Simulation summary

1. Ag<sub>2</sub>HgGeTe<sub>3</sub>S (Cm): HSE06+D3 computed minimum direct band gap 0.79 eV, computed band gap with SOC 0.61 eV, mass density 6.70 g/cc, ΔE vs. competing phases 55 meV per atom
2. CuZn<sub>2</sub>GaTe<sub>4</sub> (I-4): HSE06 computed minimum direct band gap 1.54 eV, computed band gap with SOC 1.28 eV
3. Pb<sub>4</sub>TeBr<sub>6</sub> (Cm): HSE06 computed minimum direct band gap 2.38 eV
4. ZrNF (P21/c): HSE06 computed minimum direct band gap 3.75 eV, computed band gap with SOC 3.29 eV, mass density 5.45 g/cc, ΔE vs. competing phases -95 meV per atom
5. ZnAlON (P3m1): HSE06 computed minimum direct band gap 3.80 eV, mass density 4.62 g/cc, ΔE vs. competing phases 14 meV per atom
6. BeGeSb2 (I-42d): HSE06 computed minimum direct band gap 0.93 eV
7. Mg4Te3Se (P-4m2): HSE06 computed minimum direct band gap 3.05 eV, computed band gap with SOC 2.77 eV
8. α-SnS (Pnma): HSE06 computed minimum direct band gap 1.32 eV, computed band gap with SOC 1.09 eV [lab value: smallest direct gap 1.3 eV (alpha-SnS, orthorhombic Pnma, single crystal, 300 K, spectroscopic ellipsometry), band gap 1.1 eV]
9. MgGeAs2 (I-42d): HSE06 computed minimum direct band gap 1.41 eV, computed band gap with SOC 1.35 eV
10. (NO<sub>2</sub>)SbF<sub>6</sub> (Cmmm): HSE06 computed minimum direct band gap 5.83 eV, computed band gap with SOC 5.75 eV
11. Ba<sub>3</sub>GeO<sub>5</sub> (I4/mcm): HSE06 computed minimum direct band gap 4.60 eV
12. defect chalcopyrite CdIn<sub>2</sub>Te<sub>4</sub> (I-4): HSE06 computed minimum direct band gap 1.67 eV, computed band gap with SOC 1.36 eV [lab value: smallest direct gap 1.25 eV (293 K, unpolarized, optical absorption), band gap 1.15 eV (indirect)]